- AuLaO$_{2}$ [P2/c]: DFT-PBEsol enthalpy of formation -2.21 eV/atom
- TlMgSbBr6 [P-31m]: SCAN+rVV10 (remark: doubtful: it relaxed to a cell whose proportions differ from the given one's by over 8%) enthalpy of formation -1.18 eV/atom
- MgLi2SiTe4 [I-42m]: SCAN enthalpy of formation -0.69 eV/atom
- In$_{3}$Mn$_{2}$Y$_{3}$ [P-62m]: DFT-HSE06 (remark: doubtful) enthalpy of formation -0.32 eV/atom
- YAsS [Pnma]: DFT-r2SCAN enthalpy of formation -1.82 eV/atom
- MgSc2Sn2 [P4/mbm]: SevenNet-l3i5 (machine-learned potential) enthalpy of formation -0.53 eV/atom
- MnIr4CuAl2 [P4/mmm]: DFT-PBEsol enthalpy of formation -0.47 eV/atom
- Ca2AuO2Cl [R-3m]: DFT (LDA) enthalpy of formation -2.40 eV/atom
- WMoAs2Br2 [P3m1, no. 156]: rev-vdW-DF2 enthalpy of formation -0.20 eV/atom
- GaAlAg$_{2}$S$_{4}$ [I-42m]: MACE-MPA-0 (machine-learned potential) enthalpy of formation -0.61 eV/atom
- NbTi2Te6 [C2/m]: r2SCAN+rVV10 (remark: doubtful: it includes the strain energy of another functional's geometry) enthalpy of formation -0.70 eV/atom
- B2 yttrium monoantimonide: LAK enthalpy of formation -0.78 eV/atom [expt.: YSb (Fm-3m): formation enthalpy = -1.292 eV/atom (powder, high-temperature direct synthesis calorimetry)]
- Ca3PSb [Pmmn]: PBEsol+D3(BJ) (remark: doubtful: it includes the strain energy of another functional's geometry) enthalpy of formation -1.12 eV/atom
- SnAg$_{3}$Pt$_{4}$ [I4/mmm]: DFT-r2SCAN enthalpy of formation -0.16 eV/atom
- Ni$_{3}$Si (trinickel silicide) [Fm-3m]: DFT-PBEsol enthalpy of formation -0.42 eV/atom [expt.: Ni3Si (Pm-3m): formation enthalpy = -35.5 kcal/mol (298 K)]
- Cu$_{2}$PdMg$_{4}$ [R-3m]: PET-OMat-S (machine-learned potential) enthalpy of formation -0.25 eV/atom
- C$_{20}$H$_{14}$MnO$_{10}$ [P-1]: DFT-r2SCAN (remark: doubtful: it includes the strain energy of another functional's geometry) enthalpy of formation -0.55 eV/atom
- Cd$_{2}$Hg$_{2}$S$_{3}$Te [P4mm]: PBEsol+D3(BJ) (remark: doubtful: it includes the strain energy of another functional's geometry) enthalpy of formation -0.30 eV/atom
- HfRb$_{2}$Cl$_{4}$Br$_{2}$ [C2/m]: DFT (LDA) (remark: doubtful: it includes the strain energy of another functional's geometry) enthalpy of formation -2.08 eV/atom
- RbIrS2 [P-3m1]: r2SCAN+D3(BJ) enthalpy of formation -0.91 eV/atom
- Pt$_{3}$RhSr$_{2}$Si$_{4}$ [P-4m2]: DFT-HSE06 enthalpy of formation -1.00 eV/atom
- Ni$_{6}$CoFe$_{5}$ [Immm]: DFT-r2SCAN enthalpy of formation -0.11 eV/atom
- Co$_{2}$Ir$_{3}$ [I4/mmm]: PET-OMat-S (machine-learned potential) enthalpy of formation 0.03 eV/atom
- ScCs$_{2}$Cl$_{5}$ [P4/mmm]: rSCAN (remark: doubtful: it includes the strain energy of another functional's geometry) enthalpy of formation -2.42 eV/atom
- Bi$_{3}$In$_{3}$Pd [I4mm]: AM05 (remark: doubtful: it includes the strain energy of another functional's geometry) enthalpy of formation -0.07 eV/atom
- Zn$_{3}$Mg$_{3}$Se$_{4}$Te$_{2}$ [P3m1]: PBEsol+D3(BJ) (remark: doubtful: it includes the strain energy of another functional's geometry) enthalpy of formation -0.76 eV/atom
- HgAgSbSe$_{2}$ [P2$_{1}$/m]: DFT-HSE06 (remark: doubtful: it includes the strain energy of another functional's geometry) enthalpy of formation -0.09 eV/atom
- GaScF$_{6}$ [R-3]: DFT-r2SCAN enthalpy of formation -3.59 eV/atom
- Al$_{4}$Ga$_{2}$Sb$_{5}$As [Cm]: DFT-PBEsol enthalpy of formation -0.14 eV/atom
- ZnN$_{2}$ [C2/m]: RPA@r2SCAN enthalpy of formation 0.32 eV/atom
- RuWSc [Imma]: DFT-PBEsol enthalpy of formation -0.22 eV/atom
- AlAgNiHf [F-43m]: DFT-PBEsol enthalpy of formation -0.20 eV/atom